[DFT-PBEsol] CrPt intermetallic (space group P4/mmm, No. 123) (remark: doubtful): magnetization M = 0.37 Bohr magnetons per atom
[DFT-PBEsol] Ba3STeSe (space group P2/m), 1 + 1 superlattice: directionally averaged hole effective mass (harmonic mean) = 0.424 m0
[DFT-r2SCAN] Fe2CoPdNi4 (space group P4/mmm), 1 + 1 superlattice: volume = 11.5 Å³/atom
[MVS] ZrPd2Ga intermetallic (space group P6_3/mmc, No. 194): average DOS within approximately ±0.4 eV of the Fermi level = 0.574 states/eV per atom
[DFT-HSE06] Sc6SiGeS4 (space group Pmmn, No. 59), superlattice with a 2 + 2 repeat: heat of formation = -1.70 eV per atom
[WC] HfAuGeSi (space group P4/nmm, No. 129): average DOS within approximately ±0.4 eV of the Fermi level = 0.404 states/eV per atom
[DFT-PBEsol] Nb2NiPt intermetallic (space group Pmm2, No. 25), superlattice with a 1 + 1 repeat: volume = 15.0 Å³/atom
[DFT-PBEsol] GdLuTi4Ir4 intermetallic (space group P4/mmm, No. 123), superlattice with a 1 + 1 repeat: magnetization M = 0.75 Bohr magnetons per atom
[TASK] cesium calcium magnesium antimonide (Cs2CaMgSb2) (space group P-4m2, No. 115): effective mass of electrons = 0.37 m0
[PBEsol+SOC] Ti4Fe2IrRh intermetallic (space group P4/nmm, No. 129), superlattice with a 2 + 2 repeat: calculated electronic band gap = 0.00 eV
[DFT-r2SCAN] MoWPt4Co2 intermetallic (space group Amm2, No. 38), superlattice with a 1 + 1 repeat: average DOS within approximately ±0.4 eV of the Fermi level = 0.869 states/eV per atom, spin polarisation of the electronic states near the Fermi level = -13.29 %, maximum atom-resolved spin moment = 1.675 μ_B
[DFT (LDA)] Fe3Cd intermetallic (space group Pm-3n, No. 223): magnetization M = 1.72 Bohr magnetons per atom
[DFT-HSE06] LaSc3As2P2 (space group Cmmm, No. 65), superlattice with a 1 + 1 repeat: average DOS within approximately ±0.4 eV of the Fermi level = 0.079 states/eV per atom
[MACE-MPA-0 (machine-learned potential)] scandium indium oxide (ScInO3) (space group R3c, No. 161): elastic modulus C44 = 70.87 GPa, Γ-point frequency of the computational cell's topmost phonon branch = 605.9 cm⁻¹, ν (Hill average) = 0.308, vL (polycrystal) = 6.857 km/s, transverse elastic wave velocity in the polycrystal = 3.614 km/s, θD^el = 516.6 K
[AM05] palladium platinum silicide (PdPtSi) (space group P4/nmm, No. 129) (remark: doubtful: it includes the strain energy of another functional's geometry): heat of formation = -0.70 eV per atom
[HSEsol] Po3Bi2, free-standing 2D crystal: calculated smallest valence-to-conduction band gap at the same k-point = 0.992 eV
[PET-OMat-S (machine-learned potential)] scandium silver cadmium phosphide (ScAgCdP2) (space group P3m1, No. 156): elastic modulus C44 = 41.46 GPa, Γ-point frequency of the computational cell's topmost phonon branch = 262.2 cm⁻¹, ν (Hill average) = 0.288, vL (polycrystal) = 4.928 km/s, transverse elastic wave velocity in the polycrystal = 2.688 km/s, θD^el = 331.0 K
[rMS-RPBEl] Hf2Ga intermetallic (space group I4/mcm, No. 140) (remark: doubtful: it includes the strain energy of another functional's geometry): heat of formation = -0.44 eV per atom
[DFT (LDA)] Cu2SiGeAs2S2 (space group R3m), 2 + 2 superlattice (remark: doubtful: it includes the strain energy of another functional's geometry): heat of formation = -0.28 eV per atom
[PBEsol+DMFT] B2 CoAl (space group Pm-3m): calculated electronic band gap = 0.00 eV; vs experiment: band gap = 0 eV (metallic, no gap)
[MACE-MPA-0 (machine-learned potential)] Ti3Sn intermetallic (space group Pm-3n, No. 223): volume = 17.9 Å³/atom
[DFT-PBEsol] ScCu2 (space group Imma): average DOS within approximately ±0.4 eV of the Fermi level = 0.671 states/eV per atom
[DFT-PBEsol] hcp Sn (space group P6_3/mmc, No. 194): volume = 26.3 Å³/atom; vs experiment: Sn (I41/amd): volume = 27.06 Å³/atom (298 K, diffraction)
[PET-OMat-S (machine-learned potential)] ZrTiAl6 intermetallic (space group P4/nmm, No. 129), superlattice with a 2 + 2 repeat: heat of formation = -0.43 eV per atom